DFT results

| compound | space group | method | result | observed |
|---|---|---|---|---|
| InGeO3 | C2/c | r²SCAN shifted to the HSE06 gap | refractive index at long wavelengths 2.05; electronic permittivity 4.20; refractive index at 589 nm 2.15; birefringence at long wavelengths 0.033; birefringence at 589 nm 0.049; Abbe number 11 | - |
| Hf2ON2 | P1, no. 1 | r²SCAN shifted to the HSE06 gap | refractive index at long wavelengths 2.47; electronic permittivity 6.11; refractive index at 589 nm 2.57; birefringence at long wavelengths 0.032; birefringence at 589 nm 0.037; Abbe number 21 | - |
| VOF2 | Cc, no. 9 | r²SCAN+U shifted to the HSE06 gap | refractive index at long wavelengths 1.78; electronic permittivity 3.17; refractive index at 589 nm 1.81; birefringence at long wavelengths 0.464; birefringence at 589 nm 0.501; Abbe number 31 | - |
| Cs3SrCd2Cl9 | P-3m1, no. 164 | r²SCAN+rVV10 shifted to the HSE06 gap | refractive index at long wavelengths 1.72; electronic permittivity 2.96; refractive index at 589 nm 1.75; birefringence at long wavelengths 0.001; birefringence at 589 nm 0.002; Abbe number 40 | - |
| HBO2 | P21/c | r²SCAN+rVV10 shifted to the HSE06 gap | refractive index at long wavelengths 1.55; electronic permittivity 2.39; refractive index at 589 nm 1.56; birefringence at long wavelengths 0.132; birefringence at 589 nm 0.136; Abbe number 93 | refractive index 1.434 (at 589 nm, least principal value) |
| Ca2AgSbS4 | Fmm2, no. 42 | r²SCAN shifted to the HSE06 gap | refractive index at long wavelengths 2.82; electronic permittivity 7.97; refractive index at 589 nm 3.48; birefringence at long wavelengths 0.243; birefringence at 589 nm 0.414; onset of direct absorption at 1 per μm 1.68 eV | - |
| TlTm(SO4)2 | C2/m | r²SCAN shifted to the HSE06 gap | refractive index at long wavelengths 1.63; electronic permittivity 2.66; refractive index at 589 nm 1.65; birefringence at long wavelengths 0.022; birefringence at 589 nm 0.023; Abbe number 55 | - |
| double perovskite Sr2NdTaO6 | - | r²SCAN shifted to the HSE06 gap | refractive index at long wavelengths 1.97; electronic permittivity 3.87; refractive index at 589 nm 2.00; birefringence at long wavelengths 0.013; birefringence at 589 nm 0.014; Abbe number 37 | - |